Relaxed structures from a DFT study of Re on Si's site in SiC (F-43m)

They can include metastable forms, forms that only their symmetry keeps from distorting, and reference structures, such as a clean host or a free molecule. Many lattices were held, and may come from another functional.

A supercell with the defect (32 C, 1 Re and 31 Si atoms, charge +1, net moment 2 μB), relaxed in r2SCAN:
64
Lattice="0 8.7081 0 -8.7081 0 0 0 0 8.7081" pbc="T T T"
Si -4.354 0 0
Re 0 0 0
Si -2.206 2.207 0.015
Si -4.354 4.354 0
Si 0 4.354 0
Si -6.502 6.502 0.015
C -7.563 1.145 1.145
C -3.27 1.091 1.091
C -5.434 3.274 1.092
C -1.09 3.27 1.091
C -7.617 5.438 1.091
C -3.274 5.434 1.092
C -5.438 7.618 1.091
C -1.145 7.563 1.145
Si -2.206 0.015 2.207
Si -4.355 2.182 2.182
Si -0.015 2.207 2.207
Si -6.526 4.354 2.182
Si -2.182 4.355 2.182
Si -8.693 6.502 2.207
Si -4.353 6.527 2.182
Si -6.502 8.694 2.207
C -5.434 1.092 3.274
C -1.09 1.091 3.27
C -7.616 3.274 3.274
C -3.267 3.267 3.267
C -5.441 5.442 3.267
C -1.092 5.434 3.274
C -7.617 7.618 3.27
C -3.274 7.616 3.274
Si -4.354 0 4.354
Si 0 0 4.354
Si -6.526 2.182 4.354
Si -2.182 2.182 4.355
Si -4.354 4.354 4.354
Si 0 4.354 4.354
Si -6.526 6.527 4.355
Si -2.182 6.527 4.354
C -7.617 1.091 5.438
C -3.274 1.092 5.434
C -5.441 3.267 5.442
C -1.092 3.274 5.434
C -7.616 5.434 5.434
C -3.267 5.442 5.442
C -5.434 7.616 5.434
C -1.091 7.618 5.438
Si -6.502 0.015 6.502
Si -8.693 2.207 6.502
Si -4.353 2.182 6.527
Si -6.526 4.355 6.527
Si -2.182 4.354 6.527
Si -4.355 6.527 6.527
Si -0.015 6.502 6.502
Si -2.206 8.694 6.502
C -5.438 1.091 7.618
C -1.145 1.145 7.563
C -7.617 3.27 7.618
C -3.274 3.274 7.616
C -5.434 5.434 7.616
C -1.091 5.438 7.618
C -7.563 7.563 7.563
C -3.27 7.618 7.618
Si -6.502 2.207 8.694
Si -2.206 6.502 8.694

A supercell with the defect (108 C, 1 Re and 107 Si atoms, charge +1, net moment 2 μB), relaxed in r2SCAN:
216
Lattice="0 13.0622 0 -13.0622 0 0 0 0 13.0622" pbc="T T T"
Si -8.701 0 0
Si -4.361 0 0
Re 0.001 0.001 -0.001
Si -6.531 2.179 0
Si -2.21 2.21 0.015
Si -4.363 4.363 0.002
Si 0 4.361 0
Si -10.883 6.531 0
Si -6.531 6.531 0
Si -2.179 6.531 0
Si -8.699 8.699 0.002
Si 0 8.701 0
Si -10.852 10.852 0.015
Si -6.531 10.883 0
C -11.916 1.146 1.147
C -7.619 1.089 1.089
C -3.272 1.091 1.092
C -9.784 3.278 1.092
C -5.445 3.268 1.09
C -1.091 3.272 1.091
C -11.973 5.443 1.089
C -7.617 5.445 1.09
C -3.268 5.445 1.09
C -9.794 7.617 1.09
C -5.445 7.617 1.09
C -1.089 7.619 1.089
C -11.971 9.79 1.092
C -7.617 9.794 1.09
C -3.278 9.784 1.093
C -1.145 11.917 1.145
C -9.791 11.971 1.091
C -5.443 11.973 1.089
Si -6.531 0 2.179
Si -2.21 0.015 2.21
Si -8.7 2.18 2.18
Si -4.363 2.183 2.183
Si -0.015 2.21 2.21
Si -10.882 4.362 2.18
Si -6.531 4.357 2.179
Si -2.183 4.363 2.183
Si -8.705 6.531 2.179
Si -4.357 6.532 2.179
Si 0 6.531 2.179
Si -10.879 8.699 2.183
Si -6.531 8.705 2.179
Si -2.18 8.701 2.18
Si -13.047 10.852 2.21
Si -8.699 10.879 2.183
Si -4.362 10.882 2.18
Si -10.852 13.047 2.21
C -9.784 1.093 3.278
C -5.445 1.089 3.268
C -1.092 1.091 3.272
C -11.97 3.278 3.278
C -7.618 3.268 3.268
C -3.267 3.267 3.267
C -9.795 5.444 3.268
C -5.443 5.443 3.267
C -1.09 5.445 3.268
C -11.973 7.617 3.268
C -7.619 7.619 3.267
C -3.268 7.618 3.268
C -9.795 9.795 3.267
C -5.444 9.794 3.268
C -1.093 9.784 3.278
C -11.971 11.971 3.272
C -7.617 11.973 3.268
C -3.278 11.97 3.278
Si -4.363 0.002 4.363
Si 0 0 4.361
Si -10.882 2.18 4.362
Si -6.531 2.18 4.357
Si -2.183 2.183 4.363
Si -8.706 4.356 4.356
Si -4.357 4.357 4.357
Si -0.002 4.363 4.363
Si -10.883 6.531 4.357
Si -6.531 6.531 4.356
Si -2.179 6.532 4.357
Si -13.061 8.699 4.363
Si -8.705 8.706 4.357
Si -4.356 8.706 4.356
Si -10.879 10.879 4.363
Si -6.531 10.883 4.357
Si -2.18 10.882 4.362
Si -8.699 13.06 4.363
C -11.973 1.089 5.443
C -7.617 1.09 5.446
C -3.268 1.089 5.445
C -9.795 3.268 5.444
C -5.443 3.267 5.443
C -1.09 3.268 5.445
C -11.972 5.445 5.446
C -7.619 5.443 5.443
C -3.267 5.443 5.443
C -9.795 7.619 5.443
C -5.443 7.619 5.443
C -1.09 7.617 5.445
C -11.973 9.794 5.445
C -7.619 9.795 5.443
C -3.268 9.794 5.444
C -9.794 11.973 5.445
C -5.445 11.972 5.445
C -1.089 11.973 5.443
Si -10.883 0 6.531
Si -6.531 0 6.531
Si -2.179 0 6.531
Si -8.705 2.18 6.531
Si -4.357 2.18 6.531
Si 0 2.179 6.531
Si -10.883 4.357 6.531
Si -6.531 4.356 6.531
Si -2.179 4.357 6.531
Si -8.706 6.531 6.531
Si -4.356 6.531 6.531
Si 0 6.531 6.531
Si -10.883 8.705 6.531
Si -6.531 8.707 6.531
Si -2.179 8.705 6.531
Si -8.705 10.883 6.531
Si -4.357 10.883 6.531
Si 0 10.883 6.531
C -9.794 1.089 7.617
C -5.446 1.09 7.617
C -1.089 1.089 7.619
C -11.973 3.268 7.617
C -7.619 3.267 7.619
C -3.268 3.268 7.618
C -9.795 5.443 7.619
C -5.443 5.443 7.619
C -1.09 5.445 7.617
C -11.972 7.617 7.617
C -7.619 7.619 7.619
C -3.267 7.619 7.619
C -9.795 9.795 7.618
C -5.443 9.795 7.619
C -1.09 9.794 7.617
C -11.973 11.973 7.619
C -7.617 11.972 7.617
C -3.268 11.973 7.617
Si -8.699 0.002 8.699
Si 0 0 8.701
Si -10.879 2.183 8.699
Si -6.531 2.18 8.705
Si -2.18 2.18 8.7
Si -13.06 4.364 8.699
Si -8.705 4.357 8.705
Si -4.356 4.356 8.706
Si -10.883 6.532 8.705
Si -6.531 6.531 8.706
Si -2.179 6.531 8.705
Si -8.706 8.706 8.706
Si -4.357 8.706 8.705
Si -0.002 8.699 8.699
Si -10.882 10.882 8.7
Si -6.531 10.883 8.705
Si -2.183 10.879 8.699
Si -4.363 13.06 8.699
C -11.971 1.091 9.791
C -7.617 1.089 9.794
C -3.278 1.093 9.784
C -9.795 3.267 9.795
C -5.444 3.268 9.795
C -1.092 3.278 9.784
C -11.973 5.445 9.794
C -7.619 5.443 9.795
C -3.268 5.444 9.795
C -9.795 7.618 9.795
C -5.443 7.619 9.795
C -1.09 7.617 9.794
C -11.97 9.784 9.784
C -7.618 9.795 9.795
C -3.267 9.795 9.795
C -9.784 11.97 9.784
C -5.445 11.973 9.794
C -1.091 11.971 9.791
Si -10.851 0.015 10.851
Si -6.531 0 10.883
Si -13.047 2.211 10.851
Si -8.699 2.183 10.879
Si -4.362 2.18 10.882
Si -10.879 4.363 10.879
Si -6.531 4.357 10.883
Si -2.18 4.362 10.882
Si -8.705 6.532 10.883
Si -4.357 6.531 10.883
Si 0 6.531 10.883
Si -10.882 8.7 10.882
Si -6.531 8.705 10.883
Si -2.183 8.699 10.879
Si -8.7 10.882 10.882
Si -4.363 10.879 10.879
Si -0.015 10.852 10.852
Si -2.21 13.047 10.852
C -1.147 1.146 11.916
C -11.916 11.915 11.916
C -9.791 1.091 11.971
C -5.443 1.089 11.973
C -11.971 3.271 11.971
C -7.617 3.268 11.973
C -3.278 3.278 11.97
C -9.794 5.445 11.973
C -5.446 5.445 11.972
C -1.089 5.443 11.973
C -11.973 7.619 11.973
C -7.617 7.617 11.972
C -3.268 7.617 11.973
C -9.784 9.784 11.97
C -5.445 9.794 11.973
C -1.092 9.79 11.971
C -7.619 11.973 11.973
C -3.272 11.971 11.971
Si -10.851 2.211 13.047
Si -2.21 10.852 13.047
Si -8.699 4.364 13.06
Si -4.363 8.699 13.061

A supercell with the defect (32 C, 1 Re and 31 Si atoms, charge +1, net moment 2 μB), relaxed in HSE06 with r2SCAN's correction to the forces for the k-mesh:
64
Lattice="0 8.6873 0 -8.6873 0 0 0 0 8.6873" pbc="T T T"
Si -2.2 2.202 0.014
Si -6.485 6.487 0.014
C -7.549 1.138 1.14
C -3.263 1.087 1.089
C -5.422 3.265 1.09
C -1.089 3.262 1.089
C -7.6 5.424 1.089
C -3.267 5.421 1.09
C -1.14 7.547 1.14
C -5.426 7.598 1.089
Si -2.2 0.016 2.2
Si -4.344 2.177 2.176
Si -0.014 2.202 2.2
Si -6.51 4.344 2.176
Si -2.176 4.345 2.176
Si -8.671 6.487 2.2
Si -4.342 6.512 2.176
Si -6.485 8.673 2.2
C -5.423 1.089 3.267
C -1.089 1.087 3.263
C -7.599 3.265 3.267
C -3.26 3.258 3.26
C -5.43 5.428 3.26
C -1.09 5.421 3.267
C -7.6 7.598 3.263
C -3.267 7.597 3.267
Si -8.686 0.001 4.343
Si -4.343 0.001 4.343
Si -6.51 2.177 4.342
Si -2.176 2.177 4.344
Si -8.686 4.345 4.343
Si -4.343 4.345 4.343
Si -6.51 6.512 4.344
Si -2.176 6.512 4.342
C -7.6 1.087 5.426
C -3.267 1.089 5.423
C -5.429 3.258 5.429
C -1.09 3.265 5.423
C -7.599 5.421 5.423
C -3.26 5.428 5.43
C -5.423 7.597 5.423
C -1.089 7.598 5.426
Si -6.485 0.016 6.485
Si -8.671 2.202 6.485
Si -4.342 2.177 6.51
Si -6.51 4.346 6.51
Si -2.176 4.344 6.51
Si -4.344 6.512 6.51
Si -0.015 6.487 6.485
Si -2.2 8.673 6.485
C -1.14 1.138 7.549
C -7.549 7.547 7.549
C -5.426 1.087 7.6
C -7.6 3.262 7.6
C -3.267 3.265 7.599
C -5.423 5.421 7.599
C -1.089 5.424 7.6
C -3.263 7.598 7.6
Re -8.686 0.001 8.686
Si -4.343 0.001 8.686
Si -6.485 2.202 8.671
Si -8.686 4.345 8.686
Si -4.343 4.345 8.686
Si -2.2 6.487 8.671

A supercell with the defect (32 C, 1 Re and 31 Si atoms, charge +1, net moment 2 μB), relaxed in PBEsol with r2SCAN's correction to the forces for the k-mesh:
64
Lattice="0 8.7165 0 -8.7165 0 0 0 0 8.7165" pbc="T T T"
Si -2.207 2.209 0.016
Si -6.508 6.51 0.016
C -7.577 1.14 1.142
C -3.275 1.091 1.092
C -5.441 3.275 1.095
C -1.092 3.273 1.092
C -7.626 5.442 1.092
C -3.277 5.439 1.095
C -5.443 7.624 1.092
C -1.142 7.575 1.142
Si -2.207 0.018 2.207
Si -4.358 2.185 2.183
Si -0.016 2.209 2.207
Si -6.532 4.358 2.183
Si -2.183 4.36 2.183
Si -8.699 6.51 2.207
Si -4.356 6.534 2.183
Si -6.508 8.7 2.207
C -5.441 1.093 3.277
C -1.092 1.091 3.275
C -7.624 3.275 3.277
C -3.271 3.269 3.271
C -5.448 5.446 3.271
C -1.095 5.439 3.277
C -7.626 7.624 3.275
C -3.277 7.622 3.277
Si -8.716 0.001 4.357
Si -4.357 0.001 4.357
Si -6.532 2.185 4.356
Si -2.183 2.185 4.358
Si -8.716 4.359 4.357
Si -4.357 4.359 4.357
Si -6.532 6.534 4.358
Si -2.183 6.534 4.356
C -7.626 1.091 5.443
C -3.277 1.093 5.441
C -5.448 3.269 5.448
C -1.095 3.275 5.441
C -7.624 5.439 5.441
C -3.271 5.446 5.448
C -5.441 7.622 5.441
C -1.092 7.624 5.443
Si -6.508 0.018 6.508
Si -8.699 2.209 6.508
Si -4.356 2.185 6.532
Si -6.532 4.36 6.532
Si -2.183 4.358 6.532
Si -4.358 6.534 6.532
Si -0.016 6.51 6.508
Si -2.207 8.7 6.508
C -5.443 1.091 7.626
C -1.142 1.14 7.577
C -7.626 3.273 7.626
C -3.277 3.275 7.624
C -5.441 5.439 7.624
C -1.092 5.442 7.626
C -7.577 7.575 7.577
C -3.275 7.624 7.626
Re -8.716 0.001 8.716
Si -4.357 0.001 8.716
Si -6.508 2.209 8.699
Si -8.716 4.359 8.716
Si -4.357 4.359 8.716
Si -2.207 6.51 8.699
